GGA-PBEsol run on IrPTe (Pca21), temperature: 300 finished: lattice thermal conductivity along c at 300 K by the Boltzmann equation in PBEsol = 36.92 W/(m K)
GGA-PBEsol run on Ag2ZnSiTe4 (I-4), temperature: 300 finished: lattice thermal conductivity along c at 300 K by the Boltzmann equation in PBEsol = 1.62 W/(m K)
GGA-PBEsol run on Co5FeW3Ti3CaNa2As9 (P31m), temperature: 300 finished: lattice thermal conductivity along c at 300 K by the Boltzmann equation in PBEsol = 2.01 W/(m K)
GGA-PBEsol run on zircon-type LuVO4 (I41/amd), temperature: 300 finished: lattice thermal conductivity along c at 300 K by the Boltzmann equation in PBEsol = 6.85 W/(m K); vs expt.: thermal conductivity = 9.77 W/(m K) (zircon type, along c)
GGA-PBEsol run on rutile SnO2 (P4_2/mnm), temperature: 300, grain: 20 finished: lattice thermal conductivity along c at 300 K by the Boltzmann equation in PBEsol = 49.80 W/(m K); vs expt.: thermal conductivity = 98 W/(m K) (along c, 300 K)
GGA-PBEsol run on TiMg2O3 (P6_3/mmc), temperature: 300 finished: lattice thermal conductivity along c at 300 K by the Boltzmann equation in PBEsol = 25.62 W/(m K)
GGA-PBEsol run on CdAg2P8 (P2_1/c), temperature: 300 finished: lattice thermal conductivity along c at 300 K by the Boltzmann equation in PBEsol = 0.97 W/(m K)
GGA-PBEsol run on GaAl4N5 (R3m), temperature: 300, grain: 20 finished: lattice thermal conductivity along c at 300 K by the Boltzmann equation in PBEsol = 65.25 W/(m K)